Computed values

tetragonal ZnInAlSe4 (space group No. 82) was studied in r2SCAN+rVV10, where its electron density of states mass equals 0.19 m_e, its effective density of conduction states at 300 K equals 2.1e+18 per cm³, its distance to the next conduction band equals 1.06 eV, its hole mass equals 0.74 m_e, its hole density of states mass equals 2.0 m_e and its effective density of valence states at 300 K equals 7.3e+19 per cm³.
Within r2SCAN+rVV10, monoclinic Nd(NO3)(SO4)·3H2O (space group No. 11) is found to have a mean Bader charge (N) of 0.90 e, a mean Bader charge (H) of 0.64 e, a mean Bader charge (Nd) of 2.37 e, a mean Bader charge (S) of 4.09 e and a mean Bader charge (O) of -1.12 e.
Within r2SCAN meta-GGA, tetragonal HfRhCu2 (space group No. 139) is found to have an absorption of a small sphere in water (400 to 700 nm) of 7.2 μm²/μm³ and an absorption of a small sphere in water (700 to 1350 nm) of 5.9 μm²/μm³.
orthorhombic MgNiCu14 (space group No. 38) was studied in r2SCAN meta-GGA, where its formation energy equals 0.01 eV/atom.
orthorhombic RhSbO4 (space group No. 74) was studied in r2SCAN meta-GGA, where its electron mass (along c) equals 0.66 m_e, its electron mass (along b) equals 0.94 m_e and its electron mass (along a) equals 1.1 m_e.
Within r2SCAN+U, Rb2TlNi2F7 (space group I4/mmm) is found to have a volume of 15.3 Å³/atom.
trigonal Cs3AtCl2 (space group No. 164) was studied in r2SCAN + SOC, where its r2SCAN gap with the coupling equals 3.11 eV.
orthorhombic NbIrGe (space group No. 62) was studied in r2SCAN meta-GGA, where its volume equals 15.6 Å³/atom. As measured, it has a volume of 15.52 Å³/atom (diffraction).
monoclinic ScPtP (space group No. 11) was studied in HSE06 hybrid DFT, where its computed band gap equals 0.00 eV.
rhombohedral Pt3CuB (space group No. 166) was studied in r2SCAN meta-GGA, where its formation energy equals -0.23 eV/atom.
monoclinic RbHgFe2Cl8 (space group No. 12) was studied in r2SCAN+U+rVV10, where its electron effective mass equals 0.72 m_e.
tetragonal LaPt2ZnGa (space group No. 119) was studied in r2SCAN meta-GGA, where its quadrupole coupling size (Zn) equals 0.241 MHz, its highest NQR line (Zn) equals 0.072 MHz, its field gradient Vzz (Ga) equals -2.60 ×10²¹ V/m², its field gradient's asymmetry (Ga) equals 0.00, its quadrupole coupling size (Ga) equals 10.8 MHz and its highest NQR line (Ga) equals 5.38 MHz.